First-principles data

| crystal | symmetry | system | method | remark | result | experiment |
|---|---|---|---|---|---|---|
| Be2Ge2P3Sb | C2 | on the lattice of Be2Ge2P3As | WC | - | calculated smallest direct gap 0.640 eV | - |
| Cs2Sr2PBi | P4mm, tetragonal | +3% (100) biaxial strain | HSE12 | - | calculated smallest direct gap 1.471 eV | - |
| Sc2InAlN4 | Cmmm | -3% biaxial strain in the (100) plane | DFT (LDA) | - | calculated smallest direct gap 0.510 eV | - |
| Sc2GaAlN4 | P4/mmm | at 4.5 GPa | WC | - | calculated smallest direct gap 0.677 eV | - |
| Li3Sb | Fm-3m | +2.4% shear strain between [110] and [001] | r²SCAN+D3(BJ) | - | calculated smallest direct gap 3.017 eV | Li3Sb (Fm-3m): smallest direct gap 3.1 eV (film, optical) |
| In3AlP4 | Pm, monoclinic | - | evGW0@r²SCAN | - | calculated smallest direct gap 2.043 eV | In3AlP4 (alloy, P63mc): band gap 2.05 eV (nanostructure, 300 K, cathodoluminescence) |
| Ga2Al2P3As | R3m, rhombohedral | - | hybrid DFT (HSE06) | - | calculated smallest direct gap 2.344 eV | - |
| SnSi3 | C2/m, monoclinic | - | DFT (LDA) | doubtful: the gap is so narrow that the bands may be crossed or inverted | calculated smallest direct gap 0.404 eV | - |
| wurtzite AlN | - | - | hybrid DFT (HSE06) | - | calculated smallest direct gap 5.621 eV | band gap 6.2 eV (2H, direct) |
| BeZnTe2 | P-4m2, tetragonal | +1.6% uniaxial deformation along [110], cell otherwise fixed | TASK | - | calculated smallest direct gap 3.215 eV | - |
| CdSnS2 | C2/m, monoclinic | (001)-plane biaxial strain: +2.4%, cell clamped out of plane | DFT (r2SCAN) | - | calculated smallest direct gap 0.936 eV | - |
| MgCdZn2O4 | Cmmm | +0.75% shear strain between [010] and [001] | DD-RSH-CAM | - | calculated smallest direct gap 3.565 eV | - |
| Ba2MgN6C6O6 | R-3 | - | RS-DDH | - | calculated smallest direct gap 6.944 eV | - |
| In2GaP2Sb | I-4m2, tetragonal | at 1 gigapascals | HSEsol | - | calculated smallest direct gap 0.767 eV | - |
| KTaO3 | Pm-3m | +2% uniaxial strain along [111], other dimensions held | GLLB-SC | - | calculated smallest direct gap 4.867 eV | unstrained KTaO3 (Pm-3m): smallest direct gap 4.35 eV (single crystal, spectroscopic ellipsometry) |
| Ge3S4Se2 | P3m1, trigonal | - | HSE06+D3(BJ) | - | calculated smallest direct gap 1.342 eV | - |
| GaAl2N3 | I-4m2, tetragonal | uniaxially strained by +1.6% along [100] | DFT-PBEsol | - | calculated smallest direct gap 3.070 eV | GaAl2N3 (alloy, P63mc): band gap 4.87 eV (film, optical transmittance and reflectance) |
| Cs3SO4Br | P-43m, cubic | - | hybrid DFT (HSE06) | - | calculated smallest direct gap 4.875 eV | - |
| beta-TeO3 | - | - | GW (G0W0 from HSE06) | - | calculated smallest direct gap 3.933 eV | - |
| InAl3As2Sb2 | R3m, rhombohedral | - | hybrid DFT (HSE06) | - | calculated smallest direct gap 1.098 eV; hole eff. mass (directional harmonic avg.) 0.200 m₀; modulus of rigidity (Hill average) 34.03 GPa; polycrystalline Young's modulus (Hill) 85.91 GPa; elastic stiffness c11 111.0 GPa; elastic stiffness c12 37.14 GPa | - |
| GaNbO4 | I-4, tetragonal | - | hybrid DFT (HSE06) | - | calculated smallest direct gap 6.553 eV | - |
| zinc blende AlSb | - | at 2 gigapascals | hybrid DFT (HSE06) | - | calculated smallest direct gap 2.558 eV | AlSb (F-43m) at ambient pressure: smallest direct gap 2.3 eV (300 K) |
| Mg2SnPbS2Se2 | Cm, monoclinic | uniaxially strained by -1% along [001] | PBE0-1/3 | - | calculated smallest direct gap 2.974 eV | - |
| Al3PAs2 | I-4m2, tetragonal | at 1 gigapascals | hybrid DFT (HSE06) | - | calculated smallest direct gap 2.528 eV | - |